Compound & Symmetry & System & Functional & Remark & Result & expt. \\
\hline
VW$_{3}$Ge$_{2}$Si$_{6}$ & Cm & (100) in-plane biaxial strain of +1% & GGA-PBEsol & - & longest distance from Ge to its first shell of neighbours 2.715 Å; strain normal to the (100) plane -0.387 % & - \\
IrCu3Al8 & C222 & -1.5% biaxial strain in the (010) plane & PET-OMAD-S (machine-learned potential) & - & volume 14.5 Å³ per atom & - \\
HgCd$_{5}$Te$_{6}$ & Cm & - & HSE06@PBE & - & theoretical band gap 1.08 eV & - \\
NbN & I4$_{1}$md & - & MACE-MPA-0 (machine-learned potential) & - & volume 11.0 Å³ per atom & NbN (Fm-3m): volume 10.57 Å³/atom (diffraction) \\
SC16 GaAs & - & - & PET-MAD-S 1.6 (machine-learned potential) & - & volume 21.1 Å³ per atom & GaAs (F-43m): volume 22.59 Å³/atom (diffraction) \\
GeSe$_{2}$ & Ibam & - & HSE06@PBE & - & theoretical band gap 1.40 eV & GeSe2 (amorphous): optical gap 2.2 eV (optical absorption) \\
TaMoS$_{4}$ & Pm & - & LDA & - & density of states within about 0.2 eV of the Fermi level 0.449 states/eV per atom & - \\
rock-salt MgSe & - & - & GGA-PBEsol & without LO-TO splitting & highest zone-center phonon 190 cm⁻¹ & - \\
B2 NiMn & Pm$\bar{3}$m & (001) in-plane biaxial strain of -1% & GGA-PBE & doubtful & energy relative to the unstrained cell 0.726 meV/atom & - \\
Zn2SeS & P3m1 & -2% uniaxial strain along [11-20] & GGA-PBEsol & - & mean transverse strain 0.577 % & - \\
tetragonal BaTiO$_{3}$ & P4mm & (110) in-plane biaxial strain of +1.6% & r²SCAN & - & volume 13.3 Å³ per atom & unstrained BaTiO3 (P4mm): volume 12.86 Å³/atom (diffraction) \\
hcp Al & P63/mmc & -1.6% biaxial strain in the (0001) plane & SevenNet-l3i5 (machine-learned potential) & without LO-TO splitting & highest zone-center phonon 259 cm⁻¹ & - \\
wurtzite CuI & - & [0001] axis strained uniaxially by +3% & GGA-PBE & doubtful & static dielectric constant 8.0 & unstrained CuI (F-43m): static permittivity 6.5 \\
WMoO5 & C2/m & C2/m order with 86% unlike pairs & GGA-PBEsol & - & magnetic moment 0.14 μB per atom & - \\
LiZn & R$\bar{3}$m & external pressure of 1.5 GPa & GGA-PBEsol & - & lattice constant a 2.670 Å; lattice constant c 13.47 Å; density 4.330 g/cm³; mean distance to the nearest neighbour 2.670 Å; shortest distance from Zn to its first shell of neighbours 2.670 Å; longest distance from Zn to its first shell of neighbours 2.724 Å & - \\
KCO$_{2}$ & Pbam & applied [010]–[001] shear of +3% & GGA-PBE & - & mean distance to the nearest neighbour 1.657 Å; shortest distance from O to its first shell of neighbours 1.264 Å; longest distance from O to its first shell of neighbours 1.269 Å & - \\